K2CuRhBr6 [Fm-3m] by r²SCAN+rVV10 -> calculated electronic band gap 0.30 eV
ZnMoN2 [R3m] by HSE06 -> calculated electronic band gap 0.58 eV
Lu2HO2F [P42mc] by HSE06 -> calculated electronic band gap 5.72 eV
tetragonal CsPb2Br5 [I4/mcm] by an optimally tuned hybrid with spin-orbit coupling -> calculated electronic band gap 4.14 eV; vs measured: optical gap 3.8 eV (powder, diffuse reflectance onset)
cubic Sr2Si [Fm-3m] by DD-RSH-CAM with spin-orbit coupling -> calculated electronic band gap 0.83 eV
trigonal NaCaYF6 [P312] by HSE06 -> calculated electronic band gap 9.16 eV
SO2 [Aea2] by HSE06 -> calculated electronic band gap 4.17 eV
tetragonal RbAuCl2 [I4/mcm] by HSE06 -> calculated electronic band gap 3.89 eV
tetragonal Mn2ZnAs2 [P4_2/nmc] by HSE06 -> calculated electronic band gap 1.28 eV
cubic Na3CoH6 [Fm-3m] by r2SCAN -> calculated electronic band gap 2.44 eV
anti-K2NiF4-type K4OBr2 by PBE -> calculated electronic band gap 1.00 eV
K5ZnAs2Br [P3m1] by HSE06 -> calculated electronic band gap 1.41 eV
orthorhombic FeOCl [Pmmn] by HSE06 -> calculated electronic band gap 3.18 eV; vs measured: band gap 1.9 eV
LiFe2O3 [P-1] by HSE06 -> calculated electronic band gap 1.65 eV
post-perovskite NaMgF3 by HSE06 -> calculated electronic band gap 9.26 eV
trigonal Hg2Ti4N3 [P-3m1] by r2SCAN -> calculated electronic band gap 0.00 eV
tetragonal CuVBr4 [P-42c] by r2SCAN -> calculated electronic band gap 1.25 eV
orthorhombic CsH4F5 [Fdd2] by HSE06 -> calculated electronic band gap 9.60 eV
monoclinic LaSn2IBr6 [P2_1] by r²SCAN+rVV10 -> calculated electronic band gap 3.00 eV
monoclinic GeSeS [Pm] by HSE06 -> calculated electronic band gap 1.30 eV
NaGdBr4 [P-1] by r²SCAN+rVV10 -> calculated electronic band gap 3.06 eV
SrLaTaO5 [Cmc21] by HSE06 -> calculated electronic band gap 4.56 eV
α-GaAsO4 [P3_121] by HSE06 -> calculated electronic band gap 5.44 eV
Li2ZnS2 [P-4m2] by HSE06 -> calculated electronic band gap 3.86 eV